First-principles data

We ran HSE06 on Ag1 Hf1 Mo1 Ti1 (space group P4mm, tetragonal) (remark: without LO-TO splitting) and found that its ω_max(Γ) is 289 cm^-1.

When orthorhombic nickel monosilicide (space group Pnma, orthorhombic) ((100) in-plane biaxial strain of +2%) is calculated with HSE03 (remark: without LO-TO splitting), the ω_max(Γ) is 404 cm^-1. Measurements on NiSi (Pnma) find a highest zone-centre phonon of 398 cm⁻¹ (film, Raman scattering at room temperature).

When Be3Hg2ZnS6 (space group P3m1) is calculated with SevenNet-l3i5+D3(BJ) (machine-learned potential) (remark: without LO-TO splitting), the ω_max(Γ) is 637 cm^-1.

We ran PET-OMat-S (machine-learned potential) on Mo9 Nb1 W2 (space group Immm, orthorhombic) ((010) in-plane biaxial strain of -1.5%) (remark: without LO-TO splitting) and found that its ω_max(Γ) is 267 cm^-1.

When zinc gallate spinel (uniaxial strain ε = +1.5% along [110]) is calculated with PBEsol (remark: without LO-TO splitting), the ω_max(Γ) is 677 cm^-1. In the lab, unstrained ZnGa2O4 (Fd-3m) shows a highest zone-centre phonon of 706 cm⁻¹ (powder, Raman).

When Ca2SnF8 (space group C2/m) is calculated with r²SCAN (remark: without LO-TO splitting), the ω_max(Γ) is 626 cm^-1.

When TiRhPdCu (space group Pmmm) is calculated with PET-OMAD-S (machine-learned potential) (remark: without LO-TO splitting), the ω_max(Γ) is 230 cm^-1.

When Al1 Bi1 Cl1 S4 Sb1 (space group Cm, monoclinic) is calculated with SevenNet-l3i5+D3(BJ) (machine-learned potential) (remark: without LO-TO splitting), the ω_max(Γ) is 328 cm^-1.

When Ag2 Ba1 Sb2 Sr1 (space group P-3m1, trigonal) is calculated with PBEsol (remark: without LO-TO splitting), the ω_max(Γ) is 157 cm^-1.

When Ag3 Au1 La2 (space group Pmm2, orthorhombic) is calculated with PET-OMat-S (machine-learned potential) (remark: without LO-TO splitting), the ω_max(Γ) is 156 cm^-1.

When Ag1 In1 Sb1 (space group P4/nmm, tetragonal) is calculated with MACE-MPA-0 (machine-learned potential) (remark: without LO-TO splitting), the ω_max(Γ) is 119 cm^-1.

When Mo4 Nb2 W3 (space group P-3m1, trigonal) (+1% (0001) biaxial strain, out-of-plane dimension fixed) is calculated with r²SCAN (remark: without LO-TO splitting), the ω_max(Γ) is 244 cm^-1.

When ferroelectric LiNbO3 (space group R3c) (-1% biaxial strain in the (0001) plane) is calculated with r²SCAN (remark: without LO-TO splitting), the ω_max(Γ) is 893 cm^-1. In experiments on unstrained LiNbO3 (R-3), the highest zone-centre phonon is 738 cm⁻¹ (powder, Raman scattering).

When Sn2 Sr1 (space group I41/amd, tetragonal) is calculated with PBEsol (remark: without LO-TO splitting), the ω_max(Γ) is 163 cm^-1.

When As3 Ga2 In2 N1 (space group Cm, monoclinic) is calculated with PBEsol (remark: without LO-TO splitting), the ω_max(Γ) is 553 cm^-1.

We ran PBEsol on Pd1 Ru1 Si1 (space group F-43m, cubic) (remark: without LO-TO splitting) and found that its ω_max(Γ) is 370 cm^-1.

When In3 La1 Pt1 (space group I4mm, tetragonal) ((001) in-plane biaxial strain of +1%) is calculated with PET-OMAD-S (machine-learned potential) (remark: doubtful: it relaxed to a cell whose proportions differ from the given one's by over 8%; without LO-TO splitting), the ω_max(Γ) is 187 cm^-1.

When Bi1 Na1 Sr1 Zn1 (space group F-43m, cubic) (at the lattice parameters of NaSrHgBi) is calculated with SevenNet-0 (machine-learned potential) (remark: without LO-TO splitting), the ω_max(Γ) is 111 cm^-1.

We ran GFN1-xTB (tight binding) on Ga2 In2 N5 Sb1 (space group R3m, rhombohedral) (remark: without LO-TO splitting) and found that its ω_max(Γ) is 529 cm^-1.

We ran r²SCAN on Co2Ir (space group P-6m2) (remark: not the ground state; doubtful; without LO-TO splitting) and found that its ω_max(Γ) is 279 cm^-1.

When Zr2SSe2Te (space group P3m1) (on the lattice of Sn2SSe2Te) is calculated with r2SCAN+D3(BJ) (remark: without LO-TO splitting), the ω_max(Γ) is 294 cm^-1.

We ran r2SCAN+D4 on SbAsN6 (space group R3) (remark: without LO-TO splitting) and found that its ω_max(Γ) is 895 cm^-1.

We ran r²SCAN on Cd1 Cl2 O2 Pb1 Sr1 (space group Cm, monoclinic) (remark: without LO-TO splitting) and found that its ω_max(Γ) is 533 cm^-1.

When Ag2 Au1 F6 K3 (space group C2/m, monoclinic) is calculated with PET-MAD-S 1.6 (machine-learned potential) (remark: without LO-TO splitting), the ω_max(Γ) is 521 cm^-1.